Simulation summary

MgPd7Au4 [P-1] was studied in r2SCAN meta-GGA, where its atomic volume equals 15.8 Å3/atom.
bismuth manganese vanadium oxide (BiMnVO5) [No. 2] was studied in r²SCAN+U, where its atomic volume equals 14.1 Å3/atom.
gallium molybdenum oxide (Ga2MoO6) [No. 136] was studied in r2SCAN meta-GGA, where its atomic volume equals 10.3 Å3/atom.
Tb2NiSi2 [C2/m] was studied in r2SCAN meta-GGA, where its atomic volume equals 19.0 Å3/atom.
manganese iron sulfide (Mn3FeS6) [No. 6] was studied in HSE06 hybrid DFT, where its atomic volume equals 18.8 Å3/atom.
In the lab, NaBiO3 (R-3) shows a volume of 14.30 Å³/atom (diffraction). ilmenite sodium metabismuthate [No. 148] was studied in HSE06+D3, where its atomic volume equals 13.7 Å3/atom.
Ho2CF2 [No. 164] was studied in HSE06+D3, where its atomic volume equals 14.0 Å3/atom.
Within DFT-LDA, Pb3Sb8 [R-3m] is found to have an atomic volume of 29.9 Å3/atom.